1. L12 Pt₃In (Pm-3m), +3.6% uniaxial strain along [001]: DFT-LDA lowest optical phonon at the zone centre (negative if imaginary) 90.95 cm⁻¹
2. AlCoRhNi (Pmmm): HSE06 hybrid DFT (remark: doubtful: it relaxed to a cell whose proportions differ from the given one's by over 8%) lowest optical phonon at the zone centre (negative if imaginary) 158.7 cm⁻¹
3. Zr₂Ir₃Cd₂ (R-3m), +1.2% uniaxial strain along [1-100]: GGA-PBEsol lowest optical phonon at the zone centre (negative if imaginary) 68.80 cm⁻¹
4. CdI2-type silicon disulfide, +1% uniaxial strain along [11-20]: BEEF-vdW lowest optical phonon at the zone centre (negative if imaginary) 223.4 cm⁻¹
5. ordered Hf₀.₅Ti₀.₅Au (P4mm), -1.5% biaxial strain in the (001) plane: PET-MAD-S 1.6 (machine-learned potential) lowest optical phonon at the zone centre (negative if imaginary) 99.85 cm⁻¹
6. LaRu₂Zn₃ (P6/mmm): SevenNet-l3i5 (machine-learned potential) lowest optical phonon at the zone centre (negative if imaginary) -71.10 cm⁻¹
7. V₅Si (Cmmm), at 4.5 GPa: HSE06 hybrid DFT lowest optical phonon at the zone centre (negative if imaginary) 157.7 cm⁻¹
8. Li₂ZnSnSe₂Te₂ (C2): r2SCAN meta-GGA lowest optical phonon at the zone centre (negative if imaginary) 57.94 cm⁻¹
9. Y₂RuPtZn (Imm2): HSE06 hybrid DFT lowest optical phonon at the zone centre (negative if imaginary) 108.5 cm⁻¹
10. TiPtSSe₃ (Pm): rVV10 lowest optical phonon at the zone centre (negative if imaginary) 86.98 cm⁻¹
11. ordered W₁.₅Mo₁.₅Al (P-4m2): GGA-PBEsol lowest optical phonon at the zone centre (negative if imaginary) 76.52 cm⁻¹
12. Ti5W4 (P-3m1): GGA-PBEsol lowest optical phonon at the zone centre (negative if imaginary) 52.67 cm⁻¹, resistivity from phonons at 300 K (in the basal plane) 80.74 μΩ cm, resistivity from phonons at 300 K (along c) 57.33 μΩ cm, electron-phonon coupling constant λ 1.320, electrons' mean free path at 300 K 1.584 nm
13. Na₂PdC₂ (P-3m1), -2.4% uniaxial strain along [0001]: GGA-PBEsol lowest optical phonon at the zone centre (negative if imaginary) 85.65 cm⁻¹
14. ordered Ba₂Sn₀.₅Si₀.₅O₄ (Pm): GGA-PBEsol lowest optical phonon at the zone centre (negative if imaginary) -41.98 cm⁻¹, mean electronic relative permittivity 3.575, long-wavelength refractive index (mean over directions) 1.891
15. epsilon-indium monoselenide: r2SCAN+D3(BJ) lowest optical phonon at the zone centre (negative if imaginary) 17.30 cm⁻¹, mean lattice thermal conductivity at 300 K 7.874 W/(m K), lattice thermal conductivity across the c axis at 300 K 11.22 W/(m K), lattice thermal conductivity along the c axis at 300 K 1.183 W/(m K), mean lattice thermal conductivity at 300 K with a single isotope of each element 8.040 W/(m K); vs measured: InSe (R3m): thermal conductivity 8.5 W/(m K) (in the basal plane, 295 K, beam-offset time-domain thermoreflectance), thermal conductivity 0.76 W/(m K) (along c, 295 K, time-domain thermoreflectance); InSe (γ, R3m): thermal conductivity 1.74 W/(m K) (along c)
16. Tl₂VF₆ (Fm-3m), +1.6% uniaxial strain along [111]: MACE-MPA-0 (machine-learned potential) lowest optical phonon at the zone centre (negative if imaginary) -27.76 cm⁻¹